With HSE06@PBE, we obtain for 2H-tin disulfide (+1% biaxial strain in the (0001) plane) a theoretical electronic band gap of 1.90 eV. In experiments on unstrained SnS2 (2H polytype, hexagonal layered, P-3m1), the band gap is 2.25 eV (single crystal, 300 K, FTIR optical absorption). With B3LYP, we obtain for CdCl2-type nickel(II) chloride [R-3m] (-4.5% biaxial strain in the (0001) plane) a theoretical electronic band gap of 3.64 eV. When unstrained NiCl2 (R-3m) is measured, the band gap is 4.7 eV (single crystal, 100 K, photoconductivity). With DFT-PBE, we obtain for Ba2HfSi2O8 [P4bm] a theoretical electronic band gap of 4.46 eV. With optB88-vdW, we obtain for HfSnS4 [Cmmm] (+1.5% uniaxial strain along [100], other dimensions held) a theoretical electronic band gap of 0.00 eV.